DFT results

PET-OMat-S (machine-learned potential) predicts that Co3Mo2NiPt2 (I-4m2) has an average volume per atom of 13 Å^3/atom. As measured, unstrained PtSe2 (P-3m1) has a volume of 20.18 Å³/atom (diffraction). rev-vdW-DF2 predicts that 1T-PtSe2 (P-3m1) (+2.25% biaxial strain in the (0001) plane) has an average volume per atom of 21 Å^3/atom. GAM gives Cl6Cs3Rh (R-3) an average volume per atom of 35 Å^3/atom. PET-OMat-S (machine-learned potential) gives IrRh5TaW (Amm2) an average volume per atom of 15 Å^3/atom. DFT-r2SCAN predicts that Ba6Ni5O15 (R32) has an average volume per atom of 14 Å^3/atom. DFT-r2SCAN predicts that ZrSiS4 (I41/a) has an average volume per atom of 19 Å^3/atom. PET-OMat-S (machine-learned potential) gives Co4CuNiRu6 (P3m1) an average volume per atom of 13 Å^3/atom. DFT-r2SCAN gives Nb2Ir2GaBi (I-42d) an average volume per atom of 20 Å^3/atom.